DFT results

8H-carborundum (#186), uniaxial strain ε = -1.5% along [0001] by r²SCAN (remark: without LO-TO splitting) => highest phonon wavenumber at q = 0 (without LO–TO splitting) 988 1/cm [experiment: unstrained SiC (3-layer polytype, F-43m): highest zone-centre phonon 795 cm⁻¹ (Raman)]
Zr2CSn MAX phase by PBEsol (remark: without LO-TO splitting) => highest phonon wavenumber at q = 0 (without LO–TO splitting) 571 1/cm
orthorhombic SrCaNi2Zn (#44), lattice fixed to that of SrCaPd2Zn by PBEsol (remark: without LO-TO splitting) => highest phonon wavenumber at q = 0 (without LO–TO splitting) 222 1/cm
rhombohedral In3AlAs4 (#160) by r²SCAN (remark: without LO-TO splitting) => highest phonon wavenumber at q = 0 (without LO–TO splitting) 358 1/cm
tetragonal Cu4P (#87) by HSE12 (remark: without LO-TO splitting) => highest phonon wavenumber at q = 0 (without LO–TO splitting) 239 1/cm
tetragonal Ag4SnSb (#123) by PET-MAD-S 1.6 (machine-learned potential) (remark: without LO-TO splitting) => highest phonon wavenumber at q = 0 (without LO–TO splitting) 147 1/cm
InAl3Sb2As2 (Cm), +0.8% biaxial strain in the (010) plane by PBEsol (remark: without LO-TO splitting) => highest phonon wavenumber at q = 0 (without LO–TO splitting) 343 1/cm
cubic zinc monoselenide, uniaxial strain ε = +1% along [110] by PBEsol (remark: without LO-TO splitting) => highest phonon wavenumber at q = 0 (without LO–TO splitting) 210 1/cm [experiment: unstrained ZnSe (zinc blende, F-43m): highest zone-centre phonon 205 cm⁻¹ (powder, 300 K, Raman scattering)]
tetragonal KCuCl2 (#122), (001) plane strained biaxially by +1.5% by r²SCAN+D4 (remark: without LO-TO splitting) => highest phonon wavenumber at q = 0 (without LO–TO splitting) 261 1/cm
orthorhombic Cr3Ru (#71) by SevenNet-l3i5 (machine-learned potential) (remark: without LO-TO splitting) => highest phonon wavenumber at q = 0 (without LO–TO splitting) 303 1/cm
tetragonal AgNi2Co3 (#123) by HSE06 (remark: without LO-TO splitting) => highest phonon wavenumber at q = 0 (without LO–TO splitting) 276 1/cm
SrCaAuSb (F-43m), +1.5% uniaxial strain along [100] by PBEsol (remark: without LO-TO splitting) => highest phonon wavenumber at q = 0 (without LO–TO splitting) 156 1/cm
orthorhombic Ge3SiO8 (#71) by r²SCAN (remark: without LO-TO splitting) => highest phonon wavenumber at q = 0 (without LO–TO splitting) 885 1/cm
tetragonal TaZn2Sb (#119) by MACE-MPA-0 (machine-learned potential) (remark: without LO-TO splitting) => highest phonon wavenumber at q = 0 (without LO–TO splitting) 185 1/cm
tetragonal In2CdF4 (#139), (001) plane strained biaxially by +1.2% by rVV10 (remark: without LO-TO splitting) => highest phonon wavenumber at q = 0 (without LO–TO splitting) 344 1/cm
Sn2TeSe4S2 (C2) by LDA (remark: without LO-TO splitting) => highest phonon wavenumber at q = 0 (without LO–TO splitting) 285 1/cm